Calculated properties

We ran r²SCAN on RhGe in Pnma and found that its cell volume per atom is 15 Å^3/atom. When it is measured, the volume is 15.01 Å³/atom (diffraction).

When K₂GeSe₂ in P2₁/m is calculated with r2SCAN+rVV10, the cell volume per atom is 30 Å^3/atom.

We ran r²SCAN on HfTiO₄ in P2₁ and found that its cell volume per atom is 11 Å^3/atom.

When MoAsTe₂ in P3̄m1 is calculated with r2SCAN+rVV10, the cell volume per atom is 26 Å^3/atom.

We ran r²SCAN on Ag₂AlBTe₄ in I4̄ and found that its cell volume per atom is 27 Å^3/atom.

When calcium-ferrite-type CaGa₂O₄ in Pnma (spin-restricted) is calculated with r²SCAN, the cell volume per atom is 10 Å^3/atom. When CaGa2O4 (P21/c) is measured, the volume is 13.29 Å³/atom (diffraction).

We ran r2SCANh on LiCu₅Ta₂Te₈ in P4̄m2 and found that its cell volume per atom is 28 Å^3/atom.

When HgPdTe in Pnma is calculated with r²SCAN, the cell volume per atom is 25 Å^3/atom.

We ran r2SCAN+rVV10 on BiTe in R3m and found that its cell volume per atom is 34 Å^3/atom. Experimentally, BiTe (P-3m1) has a volume of 33.94 Å³/atom (diffraction).

We ran r2SCAN0 on Rb3Ba2W2O8(AsO4) in P-1 and found that its cell volume per atom is 21 Å^3/atom.

When GaAlH₄S₂BrCl₅ in P1 is calculated with r2SCAN+rVV10, the cell volume per atom is 21 Å^3/atom.

When CdPb₂O in I4/mmm is calculated with r2SCAN+rVV10, the cell volume per atom is 22 Å^3/atom.

We ran r²SCAN on Pr₂ZnSb₄ in P4̄m2 and found that its cell volume per atom is 28 Å^3/atom.

When Ga₄SbAs₃ in P4̄3m is calculated with r2SCAN+rVV10, the cell volume per atom is 24 Å^3/atom.

When NiMn(BO3)2 in R-3 is calculated with r2SCAN+U, the cell volume per atom is 9 Å^3/atom.

When CuPtF₄ in P1̄ is calculated with r2SCAN+U, the cell volume per atom is 13 Å^3/atom.